Within r2SCAN meta-GGA, HfAgGa2 [P4/mmm] is found to have a heat of formation of -0.31 eV atom⁻¹.
tetragonal Lu5Ge3O [I4/mcm] was studied in r2SCAN meta-GGA, where its nearest-neighbour Lu–O distance equals 2.15 angstrom and its nearest-neighbour Lu–Ge distance equals 2.85 angstrom.
rhombohedral ordered BaMg1.5Zn0.5 [R-3m] was studied in r2SCAN meta-GGA, where its λ_dip (reflectance) equals 440 nm and its reflectivity at the bottom of the spectral dip equals 49 %.
trigonal AuAgF [P3m1] was studied in r2SCAN meta-GGA, where its bulk resistivity times mean free path along the axis where the product is largest equals 94.1 ×10⁻¹⁶ Ω m².
Within r2SCAN+rVV10, monoclinic Nb5RhTe12 [C2/m] is found to have an avg. Bader charge (Rh) of -0.18 e, an avg. Bader charge (Nb) of 1.22 e and an avg. Bader charge (Te) of -0.49 e.
tetragonal PrCeO2Te [I4mm] was studied in HSE06 hybrid DFT (remark: 4f levels left out), where its calculated bandgap energy equals 2.47 eV.
orthorhombic IrScSi [Pnma] was studied in r2SCAN meta-GGA, where its average imaginary part of the interband relative permittivity (800–2500 nm) equals 19.
orthorhombic TaAgO3 [Pnma] was studied in r2SCAN meta-GGA, where its volume equals 12.1 Å³ per atom. As measured, TaAgO3 (R3c) has a volume of 12.10 Å³/atom (diffraction).
Within r2SCAN meta-GGA, orthorhombic AlMn6V5 [Immm] is found to have a nearest-neighbour V–Mn distance of 2.55 angstrom and a nearest-neighbour Mn–Al distance of 2.61 angstrom.
triclinic C12H8O14Sr2 [P-1] was studied in r2SCAN+rVV10, where its ratio of bulk to shear moduli (K/G) equals 1.82, its vl equals 5.01 km/s, its transverse elastic wave velocity vt equals 2.82 km/s, its average acoustic velocity equals 3.14 km/s, its T_Debye equals 423 K and its minimum lattice thermal conductivity equals 1.2 W m⁻¹ K⁻¹.
Within r2SCAN+rVV10, tetragonal SnCuAg2Te4 [I-42m] is found to have a nearest-neighbour Cu–Te distance of 2.55 angstrom, a nearest-neighbour Ag–Te distance of 2.74 angstrom and a nearest-neighbour Sn–Te distance of 2.80 angstrom.
Within r2SCAN meta-GGA, PdCu2Ag [P4/mmm] is found to have an avg. Bader charge (Pd) of -0.33 e, an avg. Bader charge (Cu) of 0.19 e and an avg. Bader charge (Ag) of -0.04 e.
C6H12CuN4OS2 [Cc] was studied in r2SCAN+rVV10, where its EFG Vzz (Cu) equals -8.85 ×10²¹ V/m², its EFG asymmetry (Cu) equals 0.39, its absolute value of eQV_zz/h at the copper nucleus equals 47.1 MHz, its frequency of the uppermost Cu NQR line equals 24.1 MHz, its EFG Vzz (O) equals -17.3 ×10²¹ V/m² and its EFG asymmetry (O) equals 0.81.
Ca2Pt3Sn5 [Pnma] was studied in r2SCAN meta-GGA, where its shear modulus equals 41.0 GPa, its elastic modulus (E) equals 107 GPa, its transverse contraction ratio equals 0.31, its volumetric mass density equals 9.49 g/cm3, its B equals 91.4 GPa and its universal anisotropy index (5G_V/GR + KV/KR − 6) equals 0.11.
Zr3AlN [Cmcm] was studied in r2SCAN meta-GGA, where its CIELAB lightness L* equals 75, its redness (a*) equals -1, its b* value equals 4 and its C*ab equals 4.
Within r2SCAN meta-GGA, La5AgAu4 [P4/mmm] is found to have a plasma energy ħω_p of 4.96 eV, a Fermi-surface rms average of vF of 5.81 ×10⁵ m/s, a product of resistivity and mean free path of 12.5 ×10⁻¹⁶ Ω m², a lowest Drude plasma frequency of 4.44 eV, a maximum plasma frequency of 5.20 eV and an electrical resistivity times electron mean free path (ρ·λ) for transport along the best axis of 11.5 ×10⁻¹⁶ Ω m².